| Crystal | Symmetry | Case | Method | Result | lab value |
|---|---|---|---|---|---|
| strontium tin phosphide Sr5Sn2P6 | No. 55 | - | r2SCAN | ΔH_f -1.04 eV/atom | - |
| sodium calcium gadolinium fluoride NaCa6GdF16 | No. 187 | - | r²SCAN0 | atomic volume 12.0 Å3/atom | - |
| iron(III) oxide (Fe2O3) | No. 12 | - | HSE06 | atomic volume 11.0 Å3/atom | Fe2O3 (R-3c): volume 10.06 Å³/atom (diffraction) |
| lithium yttrium copper selenide LiY2CuSe4 | No. 14 | - | DD-r²SCANH with spin-orbit coupling | DD-r2SCANH minimum direct gap minus fundamental gap 0.00 eV | - |
| Ba2In5As5 | Pnma | - | r²SCAN+rVV10 | atomic volume 28.3 Å3/atom | volume 28.03 Å³/atom (293 K, diffraction) |
| Zn3Se2S | No. 44 | Li substitutional on Zn (Li_Zn) | the study of a defect (r²SCAN+rVV10, against HSE06's band edges, with one trapped carrier's self-interaction removed) | E_form (mid-gap Fermi level, growth conditions favoring the defect) -0.12 eV | - |
| sodium tantalum selenide NaTaSe2 | No. 194 | - | HSE06 | calculated E_g 0.94 eV | - |
| palladium sesquioxide (Pd2O3) | No. 65 | - | r2SCAN | magnetic moment 0.01 μ_B/atom | - |
| tungsten phosphide (WP) | No. 187 | - | r2SCAN | atomic volume 14.5 Å3/atom | WP (Pnma): volume 14.39 Å³/atom (diffraction) |
| Hf3Ir2CuInSb2 | No. 44 | - | PBEsol | calculated direct gap E_g^dir 0.97 eV; calculated electronic band gap E_g with SOC included 0.61 eV | - |
| BaThSbS | No. 129 | - | r²SCAN+rVV10 | mass density 6.80 g/cm^3; ΔE vs. competing phases 30 meV per atom; cohesive energy 5.35 eV/atom; D(E_F) 0.38 per eV per atom | - |
| Ba5Sc2NbO9Br2 | No. 99 | - | r²SCAN+rVV10 | mass density 5.70 g/cm^3; ΔE vs. competing phases 68 meV per atom; cohesive energy 6.09 eV/atom; D(E_F) 0.12 per eV per atom | - |